With PET-OMat-S (machine-learned potential), we obtain for Ti2Ga (space group P6_3/mmc) (+2% uniaxial strain parallel to [11-20]) a cell volume per atom of 16.3 Å³/atom. As measured, unstrained Ti2Ga (P63/mmc) has a volume of 16.15 Å³/atom (diffraction).

Calculations on Bi2SbS3 (space group P-3m1) (at 0.5 GPa) with LAK (remark: doubtful) yield a D(EF) of 0.487 states/eV per atom.

Calculations on In4TeSe2S (space group P3m1) (P3m1 chemical order, 12% hetero-pairs) with PBE+D3(BJ) yield a formation energy per atom of -0.43 eV/atom.

Calculations on Nb7MoN8 (space group Pmm2) ((010)-plane biaxial strain: +0.8%) with r2SCAN meta-GGA yield a largest N–ligand distance in the first coordination shell of 2.238 Å and a strain perpendicular to the (010) plane of -0.421 %.

With DFT (PBEsol), we obtain for MgSiP2 (space group Pna2_1) a formation energy per atom of -0.41 eV/atom.

With DFT-LDA, we obtain for metacinnabar (HgS) (remark: without LO-TO splitting) a top zone-centre optical mode of 184 1/cm. Measurements on HgS (F-43m) find a highest zone-centre phonon of 177 cm⁻¹ (film, optical spectra).

With AM05, we obtain for GaN ((0001)-plane biaxial strain: -2%) a reciprocal of the direction-averaged inverse hole effective mass of 0.429 mₑ, a total energy per atom referenced to zero strain of 12.02 meV/atom and an average in-plane normal stress (+ tensile, − compressive) of -8.816 GPa. In the lab, unstrained GaN (hexagonal, P63mc) shows a hole mass of 0.6 m_e (298 K).

Calculations on GaB3N3As (space group Pmm2) with PBE+D3(BJ) (remark: doubtful) yield a mean electronic dielectric constant ε∞ of 6.922 and a directionally averaged long-wavelength refractive index of 2.631.